Computed values

B2 PdLi, (111) plane strained biaxially by +1% | MS-B86bl | density of states within about 0.2 eV of the Fermi level 0.378 states/eV per atom | mean Fermi velocity 7.414 10⁵ m/s | energy relative to the unstrained cell 1.175 meV/atom | mean in-plane stress, positive in tension 1.592 GPa
Sc2SiGeO7 (Cm), -2.25% biaxial strain in the (001) plane | PET-OMat-S (machine-learned potential) | volume 12.1 Å³/atom
CdZn3Se2Te2 (Cm), +3.6% biaxial strain in the (001) plane | hybrid DFT (HSE06) | longest distance from Cd to its first shell of neighbours 2.848 Å | strain normal to the (001) plane -3.586 %
orthorhombic Sr3BaH4P4 (No. 44) | rev-vdW-DF2 | volume 23.1 Å³/atom
tetragonal RhMo2Ti2 (No. 139) | DFT (PBEsol) | lowest optical phonon at the zone centre (negative if imaginary) 125.4 cm⁻¹ | resistivity from phonons at 300 K (in the basal plane) 10.55 μΩ cm | resistivity from phonons at 300 K (along c) 40.07 μΩ cm | electron-phonon coupling constant λ 0.216 | electrons' mean free path at 300 K 13.37 nm
SrCu2O2 (I41/amd), +2% uniaxial strain along [001] | DFT (PBEsol) | energy relative to the unstrained cell 2.411 meV/atom | uniaxial stress, positive in tension 2.681 GPa
D022 Al3V, (110) biaxial strain, ε∥ = +1%, ε⊥ = 0 | DFT (r2SCAN) | mean distance to the nearest neighbour 2.648 Å | shortest distance from V to its first shell of neighbours 2.648 Å | longest distance from V to its first shell of neighbours 2.805 Å
orthorhombic CuNb11 (No. 71) | DFT (PBEsol) (remark: without LO-TO splitting) | highest zone-center phonon frequency 234 cm-1
ZrIrCoAl (F-43m) | HISS (remark: without LO-TO splitting) | highest zone-center phonon frequency 284 cm-1
monoclinic In2Ba2O5 (No. 14) | DFT (PBEsol) | lowest optical phonon at the zone centre (negative if imaginary) -104.8 cm⁻¹ | mean electronic relative permittivity 3.550 | long-wavelength refractive index (mean over directions) 1.884
Cs2GeF2Cl4 (I4/mmm), at 3 GPa | DFT (r2SCAN) (remark: without LO-TO splitting) | highest zone-center phonon frequency 572 cm-1
CaS (R3m) | evGW0@PBEsol | calculated smallest direct gap 5.155 eV; vs observed: CaS (Fm-3m): smallest direct gap 5.3 eV
monoclinic Nb2O5 (No. 12) | PET-OMAD-S (machine-learned potential) | Poisson's ratio (Hill average) 0.336 | longitudinal speed of sound in a polycrystal 4.981 km/s | transverse speed of sound in a polycrystal 2.473 km/s | elastic Debye temperature 316.0 K; vs observed: Nb2O5 (P2/m): Poisson's ratio 0.32 (polycrystal, 295 K, sonic resonance)
tetragonal AlIn4Sb5 (No. 119) | DFT (r2SCAN) | density 5.353 g/cm³ | mean distance to the nearest neighbour 2.792 Å | lattice constant a 4.583 Å | lattice constant c 32.35 Å | mean distance from the Sb site to its 4 nearest neighbours 2.806 Å
orthorhombic CdSe (No. 36) | PET-OMAD-S (machine-learned potential) | volume 28.2 Å³/atom; vs observed: CdSe (P63mc): volume 28.05 Å³/atom (diffraction)
triclinic Zr4YO9 (No. 1), at 2.5 GPa | DFT (r2SCAN) | density of states within about 0.4 eV of the Fermi level 0.290 states/eV per atom
orthorhombic In2CaO4 (No. 63), (100) plane strained biaxially by +0.5% | SevenNet-l3i5+D3(BJ) (machine-learned potential) | volume 12.9 Å³/atom
rhombohedral In5As4Sb (No. 160), at 2 GPa | DFT (r2SCAN) | lattice constant a 4.335 Å | lattice constant c 53.12 Å | density 5.738 g/cm³ | mean distance to the nearest neighbour 2.631 Å | shortest distance from As to its first shell of neighbours 2.607 Å | longest distance from As to its first shell of neighbours 2.639 Å
monoclinic Co10VNb (No. 12) | MACE-MPA-0 (machine-learned potential) | volume 11.5 Å³/atom
tetragonal Mg2BaP2 (No. 139) | r2SCAN+rVV10 | volume 23.8 Å³/atom
hexagonal YFrS2 (No. 194) | SCAN+rVV10 | volume 29.3 Å³/atom
orthorhombic Al2Te5 (No. 36), (001) biaxial strain, ε∥ = +2%, ε⊥ = 0 | rVV10 | energy relative to the unstrained cell 4.770 meV/atom | mean in-plane stress, positive in tension 1.074 GPa
cubic Nb3Hf (No. 225) | DFT (PBEsol) | elastic Debye temperature 216.0 K
tetragonal InK2H5 (No. 123) | RPA@r2SCAN | formation energy -0.07 eV/atom
cubic BeLiP (No. 216) | PET-OMAD-S (machine-learned potential) | bulk modulus 86 GPa
rhombohedral In2Sc3N5 (No. 166) | DFT (PBEsol) | elastic constant C13 101.8 GPa | elastic constant C33 374.1 GPa | elastic constant C44 95.00 GPa | Poisson's ratio (Hill average) 0.252 | longitudinal speed of sound in a polycrystal 7.621 km/s | transverse speed of sound in a polycrystal 4.389 km/s
tetragonal In2Pd (No. 140), (100) plane strained biaxially by +1.6% | MS0 | density of states within about 0.2 eV of the Fermi level 0.372 states/eV per atom
cubic HfO2 (No. 205), lattice fixed to that of PtO2 | DFT (r2SCAN) | mean distance to the nearest neighbour 2.009 Å | mean distance from the Hf site to its 6 nearest neighbours 2.009 Å
NbW2CN2 (Cm) | HSEsol | volume 10.1 Å³/atom
monoclinic YLaRb2Te4 (No. 10) | DFT (r2SCAN) (remark: doubtful) | mean electron effective mass 0.55 m_e
tetragonal Zn4MgS5 (No. 82) | DFT (PBEsol) | bulk modulus 74 GPa
AuCu (I41/amd) | DFT (PBEsol) | resistivity from phonons at 300 K (in the basal plane) 3.174 μΩ cm | resistivity from phonons at 300 K (along c) 2.605 μΩ cm | electron-phonon coupling constant λ 0.168 | electrons' mean free path at 300 K 29.59 nm; vs observed: AuCu (Fm-3m): resistivity 14 μΩ cm (atomically disordered)